Simulation summary

According to r2SCAN+U, rhombohedral K₂ScCrO₄ (R-3m) has a formation enthalpy of -2.60 eV per atom.
At the r2SCAN meta-GGA level, monoclinic Au₂P₃ (C2/m) shows a central 80% width of the occupied Au d PDOS of 3.41 eV.
According to r2SCAN meta-GGA, Fe7Sn (Im-3m) has a formation enthalpy of 0.07 eV per atom.
According to r2SCAN+D4, alpha-bismuth triborate (C2) has an average volume per atom of 11.0 Å3/atom. When BiB3O6 (C2) is measured, the volume is 11.13 Å³/atom (diffraction).
According to HSE06 hybrid DFT, tetragonal Tl₃Cl₅ (P-42m) has a theoretical energy band gap of 2.54 eV.
At the r2SCAN meta-GGA level, triclinic Sr₂C₃ON₄(CO₃) (P1) shows a formation enthalpy of -1.30 eV per atom.
According to PBE+D3, P4O8 (C2/c) has a formation enthalpy of -1.79 eV per atom.
At the r2SCAN+rVV10 level, tetragonal TcN₂Cl₄ (I4/m) shows a magnetic moment of 0.00 μB per atom.
According to r2SCAN meta-GGA, Mg2Zr (I4/mmm) has a DOS at E_F of 0.41 per eV per atom.
According to optB86b-vdW, NaReO4 (I-4) has a theoretical energy band gap of 4.57 eV.
According to r2SCAN+rVV10, rhombohedral nickel trifluoride (R-3) has a density of 4.64 g/cm^3, a formation energy with respect to competing phases of -114 meV/atom and a cohesive energy per atom of 3.88 eV per atom.
According to r2SCAN meta-GGA, orthorhombic Ba₂ZnO₃ (Cmcm) has a density of 5.92 g/cm^3 and a cohesive energy per atom of 4.75 eV per atom.